Computed values

At the revPBE level, the (10$\bar{1}$0) facet of WAl$_5$ [No. 182] (4.2 Å thick film) shows a DOS within ~0.2 eV of E$_F$ of 0.707 states/eV per atom. According to GLLB-SC, a nanosheet of beta-GaSe (1-layer-thick film) has an electron band mass of 0.17 m₀. According to GGA-PBE, TiMoC [No. 156] has a lowest zone-center optical phonon frequency (negative if imaginary) of 171.7 1/cm. According to GGA-PBE, a neutral Sc antisite on the Cu site ($\mathrm{Sc_{Cu}}$) in ScCu$_2$InO$_4$ [No. 164] ((0001)-oriented, in-plane biaxial strain of -1%, supercell size 32 atoms) has an average outward displacement of the defect's nearest neighbors of 0.104 Å and a maximum displacement of a host atom from its unrelaxed position of 0.123 Å. According to GGA-PBE, a neutral P antisite on the As site ($\mathrm{P_{As}}$) (site 1 of 2) in In$_3$PAs$_2$ [No. 156] (24-atom simulation cell) has a computed energy gap between occupied and unoccupied states of 0.000 eV. According to DFT-LDA, NbWS$_2$Se$_2$ [No. 156] (remark: doubtful) has a DOS within ~0.4 eV of E$_F$ of 0.385 states/eV per atom. At the BLYP level, Zn$_4$S$_3$O [No. 215] shows an enthalpy of mixing ΔH$_{mix}$ from the F$\bar{4}$3m end members ZnO and ZnS of 79.44 meV atom⁻¹, a ν (Hill average) of 0.299, a v$_L$ (polycrystal) of 5.496 km s⁻¹, a polycrystalline transverse sound velocity of 2.945 km s⁻¹ and a Debye temperature from elastic constants of 366.4 K. At the PBE+D3(BJ) level, ordered Zr$_{0.5}$Ti$_{0.5}$Te$_2$ [No. 10] shows a cell parameter a of 6.426 Å, a lattice constant b of 3.773 Å, a lattice constant c of 6.570 Å, a volumetric mass density of 6.771 g cm⁻³, an average nearest-neighbor distance of 2.788 Å and an interaxial angle β in the conventional cell of 90.14 deg. As measured, it has c = 6.55 Å (X-ray diffraction, on the paper's own axes). According to PBE+D3, a nanosheet of Bi$_3$SbTe$_6$ [No. 6] (number of layers: 2) (remark: doubtful) has an E$_{vac}$ − E$_{VBM}$ of 4.98 eV. According to PET-MAD-S 1.6 (machine-learned potential), the (100) facet of PtPdSi$_2$ [No. 31] (3.5 Å thick film) has a surface energy of 1.28 J/m^2. According to GGA-PBEsol, Pd incorporated on the Ni sublattice ($\mathrm{Pd_{Ni}}$) in HfNiSi$_2$ [No. 31] (dopant: Pd, 12.5%) has a cell parameter a of 3.862 Å, a lattice constant b of 5.637 Å, a lattice constant c of 5.133 Å, an average bond length at the dopant site (7 nearest neighbors) of 2.513 Å and a change in average atomic volume of 1.294 %. According to HSE06@PBE, the (11$\bar{2}$0) facet of InGaPAs [No. 156] (6.2 Å thick film) has a CBM depth below vacuum of 4.12 eV. According to optB88-vdW, the (110) facet of cubic Li$_3$Sb (9.3 Å thick film) has a CBM depth below vacuum of 3.04 eV. In experiments on Li3Sb (hexagonal, P63/mmc), the electron affinity is 2.9 eV (n-type photocathode). At the GGA-PBE level, N incorporated on the O sublattice ($\mathrm{N_{O}}$) (site 3 of 6) in MgZn$_2$O$_3$ [No. 8] (1 out of 18) shows a cell parameter a of 11.95 Å, a lattice constant b of 3.309 Å, a lattice constant c of 7.710 Å, an average bond length at the dopant site (4 nearest neighbors) of 2.004 Å and a change in average atomic volume of 0.197 %. According to r2SCAN meta-GGA, a neutral vacancy on the La sublattice ($\mathrm{V_{La}}$) in orthorhombic LaScO$_3$ (40-atom simulation cell) has a total spin magnetic moment of the cell of 3 μB and a largest on-site spin moment of 0.432 μB. According to GGA-PBE, the (001) facet of Ta$_2$NbC$_3$ [No. 71] (19.0 Å thick film) has a workfunction of 4.15 eV. At the r2SCAN meta-GGA level, a nanosheet of orthorhombic GeS [No. 62] (number of layers: 4) shows an E$_{vac}$ − E$_{VBM}$ of 5.10 eV. Measurements on GeS (orthorhombic (GeS-type, Pnma)) find an ionisation energy of 5.7 eV (photoemission). According to WC, K$_6$Au$_2$Si$_5$Ge$_3$ [No. 6] has a computed energy gap of 0.79 eV. At the PET-MAD-S 1.6+D3(BJ) (machine-learned potential) level, BaSnF4 [P4/nmm] shows an atomic volume of 16.8 A^3/atom. At the GGA-PBE level, the (110) facet of ordered Sn$_{0.25}$Si$_{0.25}$Ge$_{0.5}$ [No. 122] (film thickness: 8.3 Å, termination: H) shows a CBM depth below vacuum of 3.58 eV. At the GGA-PBE level, a neutral vacancy on the Si sublattice ($\mathrm{V_{Si}}$) (6-fold site) in GeSi$_2$N$_4$ [No. 74] (28-atom simulation cell) (remark: doubtful) shows a total spin magnetic moment of the cell of 0.269 μB and a largest on-site spin moment of 0.109 μB. According to PET-OMat-S+D3(BJ) (machine-learned potential), BiSbSe$_2$Te [No. 160] has an atomic volume of 29.1 A^3/atom. At the PET-OMat-S (machine-learned potential) level, Zr2TiPtSi4 [Pm] shows a bulk modulus of 141 GPa. At the GGA-PBE level, a neutral vacancy on the Sb sublattice ($\mathrm{V_{Sb}}$) in a sheet of SbP (biaxial strain ε$_∥$ = +4.5%, cell size 32 atoms) (remark: doubtful) shows a workfunction of 4.23 eV.